Calculated properties

[DFT-PBEsol] tetragonal BaHf3O6 (P4/mmm): D(E) averaged from about 0.2 eV below to about 0.2 eV above EF = 0.497 states/eV per atom
[DFT-PBE] orthorhombic FeCo9 (Amm2), at a pressure of 6 GPa: maximum distance from Fe to its first-shell neighbors = 2.492 Å, volumetric change = -2.638 %
[DFT-PBEsol] tetragonal MgNd2Cu2 (P4/mbm), -2.4% (001) biaxial strain, out-of-plane dimension fixed (remark: doubtful): D(E) averaged from about 0.2 eV below to about 0.2 eV above EF = 3.899 states/eV per atom, E_strained − E_unstrained = 34.96 meV atom⁻¹
[PET-OMAD-S (machine-learned potential)] Si3C (P21/m): mean atomic volume = 15.1 A^3/atom
[DFT-PBE] rhombohedral Mn2PI (R-3m) (remark: not the ground state): magnetic moment per atom = 1.34 μB/atom
[DFT-PBEsol] tetragonal BaTiO3 (remark: doubtful; without LO-TO splitting): highest-frequency Γ mode without LO–TO splitting = 523 cm⁻¹; vs expt.: highest zone-centre phonon = 515 cm⁻¹ (single crystal, Raman)
[DFT-PBE] MnFePtNi (Pmmm): magnetic moment per atom = 1.79 μB/atom
[DFT (r2SCAN)] monoclinic Pb2GeSi (C2/m), at the lattice parameters of Sn2GeSi: D(E) averaged from about 0.2 eV below to about 0.2 eV above EF = 0.176 states/eV per atom
[PET-OMAD-S (machine-learned potential)] Ti2CdSi (Pmmm): mean atomic volume = 16.0 A^3/atom
[vdW-DF-cx] tetragonal Ba2SnTiO6 (P4/mmm): theoretical electronic band gap = 1.87 eV
[revPBE] heazlewoodite-type Ni3Se2: D(E) averaged from about 0.2 eV below to about 0.2 eV above EF = 0.411 states/eV per atom
[DFT-PBEsol] monoclinic CoNi3Si2 (P21/m), under biaxial strain of +1.2% in the (001) plane: theoretical electronic band gap = 0.00 eV
[DFT-PBEsol] HfZr2GeO8 (Amm2), at 4.5 GPa: theoretical Eg (direct) = 2.703 eV
[DFT-PBEsol] tetragonal HfTiO4 (I41md), +2.25% (001) biaxial strain, out-of-plane dimension fixed: average electron effective mass = 1.30 m0
[DFT-PBE] C40 TaGe2, +2.25% (0001) biaxial strain, out-of-plane dimension fixed: D(E) averaged from about 0.2 eV below to about 0.2 eV above EF = 0.365 states/eV per atom
[DFT-PBEsol] MgCd5S6 (P31m), +3% uniaxial strain along [0001]: theoretical electronic band gap = 1.30 eV